tetragonal Cd3F2Br4 in I4/mmm by GGA-PBEsol => volume 29.5 Å³ per atom
ThBiSe in P4/nmm by MACE-MPA-0 (machine-learned potential) => volume 28.5 Å³ per atom
cubic InN in F-43m by PBEsol+D3 => volume 15.7 Å³ per atom [observed: InN (P63mc): volume 15.39 Å³/atom (diffraction)]
CdZnO2 in Pmn21 by PET-OMat-S (machine-learned potential) => volume 14.5 Å³ per atom